Crystal, Symmetry, Case, Method, Remark, Result, measured
chalcopyrite AgGaS2, #122, -, r2SCAN, -, net spin moment 0.00 μB per atom, -
Zn2GeS4, #82, -, HSE06, -, net spin moment 0.00 μB per atom, -
HfZr2C3 (10-12) surface, #164, -, r2SCAN, -, E_vac − EF 4.08 eV, -
CuCd2InSe4, #121, -, r2SCAN+rVV10, -, calculated lowest direct bandgap 0.29 eV, "CuCd2InSe4 (alloy, F-43m): band gap = 1.05 eV"
Mg2Au (332) surface, #140, -, r2SCAN, -, E_vac − EF 3.80 eV, -
Mg4MnS5, #82, -, r2SCAN+rVV10, -, density 2.32 g/cc; formation energy with respect to competing phases 57 meV per atom; E_coh per atom 4.13 eV atom⁻¹, -
Ba5Hf4S13, I4/mmm, -, HSE06, -, calculated lowest direct bandgap 1.77 eV, -
MgCdZn2Se4, I-42m, -, HSE06, -, calculated lowest direct bandgap 2.38 eV, -
TbAu2TlAs2, #194, -, r2SCAN, 4f moments left out, net spin moment 0.00 μB per atom, -
V3C (20-21) surface, #182, -, r2SCAN, -, surface energy σ 2.92 J m-2, -
Fe5(PO4)4, #2, -, r2SCAN+U, -, minimum optical vibrational frequency 81 cm-1, -
pyrite-type MgTe2, #205, -, r2SCAN+rVV10, -, net spin moment 0.00 μB per atom, -
K6Co2O7, #14, -, r2SCAN+U, -, E_f -1.46 eV atom⁻¹, -
SrAgIn4, #63, -, linear response in r2SCAN, -, λe-ph 0.52, -
Na2ZnGeSe4, I-4, -, r2SCAN, -, density 3.94 g/cc; formation energy with respect to competing phases 15 meV per atom; E_coh per atom 3.08 eV atom⁻¹, -
Y2Rh3Ge, #166, -, r2SCAN, -, E_f -0.93 eV atom⁻¹, -
Tb2CTe (10-14) surface, #166, -, r2SCAN, -, surface energy σ 0.60 J m-2, -
geikielite (MgTiO3), R-3, temperature: 300, Boltzmann equation in the hybrid HSE06, -, "average lattice thermal conductivity at 300 K from the Boltzmann transport equation (HSE06) 11.13 W/m·K; HSE06 Boltzmann-transport lattice thermal conductivity κl along the poorest-conducting direction at 300 K 10.48 W/m·K; highest-to-lowest directional ratio of lattice thermal conductivity κl at 300 K obtained by solving the BTE with HSE06 1.09; average phonon broadening relative to mode frequency at 300 K from the BTE with the HSE06 hybrid functional 1.92 %; coherence fraction κC/κL at 300 K (HSE06, BTE) 5.21 %", thermal conductivity = 7.53 W/(m K) (commercial dielectric ceramic grade)
CaInON, #29, -, HSE06, -, calculated lowest direct bandgap 2.06 eV; calculated electronic band gap Eg with SOC included 2.02 eV; density 4.63 g/cc; formation energy with respect to competing phases 195 meV per atom, -
zircon-type BiVO4, -, -, r2SCAN, -, density 6.26 g/cc; formation energy with respect to competing phases -61 meV per atom; E_coh per atom 5.17 eV atom⁻¹, "density = 6.25 g/cm³ (dreyerite, X-ray)"
HgTeO4, #13, -, HSEsol, -, calculated electronic band gap 2.63 eV, -
Fe3Ir5, #65, -, r2SCAN, -, maximum local moment m_max 3.24 μ_B; magnetization 0.00 T; absolute value of the spin polarization at EF 0.00 %; min(E_non-FM) − EFM -130 meV per magnetic atom, -
MnTi2S6, #164, -, r2SCAN+rVV10, without scattering by spins, "κ_lat along the a axis at 300 K from the phonon Boltzmann equation in r2SCAN 20.76 W/m·K; r2SCAN lattice thermal conductivity κL in the b direction at 300 K from the phonon Boltzmann equation 20.76 W/m·K; c-axis lattice thermal conductivity at 300 K from the Boltzmann transport equation with r2SCAN 1.47 W/m·K; average lattice thermal conductivity κL at 300 K without isotope scattering (Boltzmann transport equation, r2SCAN) 14.47 W/m·K; highest principal lattice thermal conductivity (LTC) at 300 K from an r2SCAN phonon BTE calculation 20.76 W/m·K", -
Li2PdO2, Immm, -, "AMSET without the carriers' screening of phonons (r2SCAN's bands fitted to HSE06's, with spin-orbit coupling)", -, "fraction of hole scattering due to polar phonons in the pure crystal at 600 K 97 %; AMSET peak σS² along the most favorable axis divided by σS² along the least favorable axis at equal p-type doping and 600 K 3.9; (S²σ)_max for hole doping along the highest-PF axis (AMSET, T = 600 K) 13.4 μW/(cm K²); σ (p = 10¹⁹ cm⁻³, 600 K, AMSET) 5 S/cm; hole mobility at p = 10¹⁹ cm⁻³ and 600 K (AMSET) 3 cm2/V·s", -